Simulation summary

Measurements on bulk WS2 (P63/mmc) find a smallest direct gap of 1.98 eV (300 K, A exciton transition energy, exciton binding not added). With PW91, we obtain for a sheet of 2H-WS2 in P63/mmc (1 layer) a theoretical minimum direct band gap of 1.886 eV.
Calculations on Ga2AlP2As(11-20) surface in P3m1 (3.9 Å thick film) with r²SCAN yield a theoretical minimum direct band gap of 2.369 eV.
In experiments on bulk SiO2 (P42/mnm), the optical gap is 8.75 eV (single crystal, 290 K, optical absorption threshold). With HSE06, we obtain for the (001) facet of stishovite (SiO2) in P42/mnm (4.0 Å thick film) a theoretical minimum direct band gap of 4.154 eV.
Calculations on a nanosheet of Zn2PBr in R3m (1L nanosheet) with PBE+D2 yield a theoretical minimum direct band gap of 0.406 eV.
With HSEsol, we obtain for ordered Hf0.5Ti0.5O2 in C2 a theoretical minimum direct band gap of 4.308 eV.
Calculations on the (001) facet of cadmium hafnium oxide CdHfO3 in C2/m (14.1 Å thick film) with r²SCAN yield a theoretical minimum direct band gap of 3.099 eV.
Experiment gives bulk Zr0.5Ti0.5O2 (alloy, Pbcn) a band gap of 3.65 eV (diffuse reflectance at room temperature). Calculations on ordered Zr0.5Ti0.5O2(100) surface in C2/m (15.2 Å thick film) with revPBE yield a theoretical minimum direct band gap of 2.087 eV.
When ZrO2 (tetragonal, P42/nmc) is measured, the smallest direct gap is 5.87 eV (film, nanostructure, 5 nm layers in Al2O3 nanolaminate, Al2O3 absorption subtracted, optical transmission and reflection). Calculations on the (100) facet of zirconium oxide ZrO2 in P42/nmc (9.0 Å thick film) with HSE06@PBE yield a theoretical minimum direct band gap of 4.979 eV.